Calculated properties

Calculations on Sr2Gd2Lu2NiTe5 (Cm) with DFT-r2SCAN yield a theoretical electronic band gap of 0.00 eV.

Calculations on Cs2BaTiSe5 (Pnma) with rev-vdW-DF2 yield a cell volume per atom of 37.9 Å³ per atom.

With r2SCAN+rVV10, we obtain for Zn3HfPN5 (Cmc21) a cell volume per atom of 11.0 Å³ per atom.

With r2SCAN+U, by a search for non-collinear orders, we obtain for Li6Mn4TeF12 (I-43m) a net magnetic moment (non-collinear calculation) of 0.00 μB per formula unit.

Calculations on Ti2NiB3 (R-3m) with the RPA on formation and cohesion (on r2SCAN's orbitals) (remark: from hcp Ti) yield a RPA formation energy of -0.74 eV/atom.

With r2SCAN+rVV10, we obtain for CsCe(BO3)(CO3) (Cc) a D_calc of 4.52 g/cm^3.

Calculations on SrCaAu2As2 (P63/mmc) with DFT-r2SCAN yield a theoretical electronic band gap of 0.00 eV.

Calculations on AgGeF3 (P1) with DFT-r2SCAN yield a theoretical electronic band gap of 0.00 eV.

With DFT-r2SCAN, we obtain for MnFe2NiGe2 (P-3m1) a K_0 of 147 GPa.

With r2SCAN+U, we obtain for BaVSi2O6 (I4/m) a cell volume per atom of 14.4 Å³ per atom.

Calculations on Li6BeI8 (Fm-3m) with DFT-HSE06 yield a theoretical smallest direct band-gap energy E_g,dir of 3.78 eV and a theoretical E_gap with SO coupling of 3.42 eV.

With r2SCAN+rVV10, we obtain for Na4RuH6 (R-3c) (NM calculation) a cell volume per atom of 11.9 Å³ per atom.

Calculations on GdZrO4 (P-1) with DFT-r2SCAN (remark: the magnetic order is undecided) yield a maximum magnetic moment on an individual atom of 6.85 Bohr magnetons, a μ_0M_s of 0.00 T and an energy by which FM order is favored over the best competing order of -1 meV per magnetic atom.

Calculations on SiSe2 (P21/c) with the learned potential PET-MAD, at its own relaxed structure and not DFT's yield a V_0 (MLIP-relaxed structure) of 27.94 Å³ per atom, an E_f (MLIP energies, MLIP-relaxed geometries) of -0.525 eV/atom and a MLIP energy above competing phases (MLIP-relaxed structures) of 9 meV/atom. Experiment gives SiSe2 (Ibam) a volume of 28.28 Å³/atom (diffraction). Experiment gives SiSe2 (phase not stated) a formation enthalpy of -177.6 kJ/mol, or -0.6136 eV/atom (single crystal, 298.15 K, fluorine combustion calorimetry).

With DFT-r2SCAN, we obtain for Cr2GeC MAX phase (10-10) a work function of 4.36 eV.

With r2SCAN+rVV10, we obtain for Mg4(BH4)(BO3)2F (P21/c) a cell volume per atom of 8.8 Å³ per atom.